Benchmark for Aurivillius-phase BaBi2Ta2O9 (I4/mmm)

### Lattice constant a
| source | value | notes |
|---|---|---|
| r²SCAN | 3.941 Å | calculated |
| lab | 3.935 Å | Aurivillius, tetragonal |
| lab | 3.954 Å | layered perovskite, powder X-ray diffraction |
| lab | 3.926 Å | Aurivillius, m = 2, 298 K, powder diffraction refinement |

### Volume
| source | value | notes |
|---|---|---|
| r²SCAN | 13.71 Å³/atom | calculated |
| SCAN | 13.62 Å³/atom | calculated |
| SevenNet-l3i5 (machine-learned potential) | 14.19 Å³/atom | calculated |
| PBEsol | 13.58 Å³/atom | calculated |
| HSEsol | 13.31 Å³/atom | calculated |
| HSE06 | 13.68 Å³/atom | calculated |
| r2SCAN+rVV10 | 13.53 Å³/atom | calculated |
| lab | 14.09 Å³/atom | diffraction |

### Lattice constant c
| source | value | notes |
|---|---|---|
| r²SCAN | 24.8 Å | calculated |
| lab | 25.487 Å | layered perovskite, powder X-ray diffraction |
| lab | 25.568 Å | Aurivillius, tetragonal |